When TiNb2TaC4 (P2/m) (+3% uniaxial strain along [100]) is calculated with r2SCAN meta-GGA, the calculated energy band gap is 0.00 eV. We ran HSE06@PBE on kieserite-type H2MgO5Se (+3% [010] uniaxial strain, lateral dimensions fixed) and found that its calculated energy band gap is 5.34 eV. When GaInS3 (R3c) (+1.6% biaxial strain parallel to (0001)) is calculated with LAK, the calculated energy band gap is 0.96 eV. In experiments on unstrained GaInS3 (P61), the band gap is 2.73 eV (imaging spectroscopic ellipsometry). When N2SiZn (P3m1) is calculated with HSE06@PBE, the calculated energy band gap is 2.23 eV. When fcc Rh (12 GPa) is calculated with DFT (PBEsol), the calculated energy band gap is 0.00 eV. As measured, Rh (Fm-3m) at ambient pressure has a band gap of 0 eV (a metal, no gap). We ran optB86b-vdW on kochkarite (Bi4PbTe7) (biaxially strained by +1.5% in the (0001) plane, cell otherwise fixed) and found that its calculated energy band gap is 0.29 eV. In experiments on unstrained Bi4PbTe7 (P-3m1), the band gap is 0.2 eV. We ran r2SCAN meta-GGA on NNb2Si (P4/mmm) and found that its calculated energy band gap is 0.00 eV. When Al4Co (I4/m) (under uniaxial strain of +0.8% in the [001] direction) is calculated with DFT-LDA, the calculated energy band gap is 0.00 eV. We ran DFT (PBEsol) on Si2Ta3Zr (Pmc2_1) (biaxially strained by +3% in the (001) plane, cell otherwise fixed) and found that its calculated energy band gap is 0.00 eV. We ran PBE0 on ordered ZnTe0.75Se0.25 (P-43m) and found that its calculated energy band gap is 2.72 eV. We ran PBE+D3(BJ) on AuLi2Sn (F-43m) and found that its calculated energy band gap is 0.00 eV. We ran GW (G₀W₀@PBEsol) on Be4O7Te (F-43m) and found that its calculated energy band gap is 4.07 eV. When GeHf2O6 (Immm) is calculated with mBJ, the calculated energy band gap is 2.73 eV. When cubic perovskite CdCsF3 is calculated with GW (G₀W₀@PBE), the calculated energy band gap is 6.07 eV. When ordered Hf0.5Ti0.5N (P4/mmm) (+1% biaxial strain parallel to (100)) is calculated with DFT (PBEsol), the calculated energy band gap is 0.00 eV. When high tridymite (O2Si) is calculated with HSE06 hybrid DFT, the calculated energy band gap is 7.09 eV. In experiments on O2Si (phase not stated), the band gap is 9.0 eV (300 K).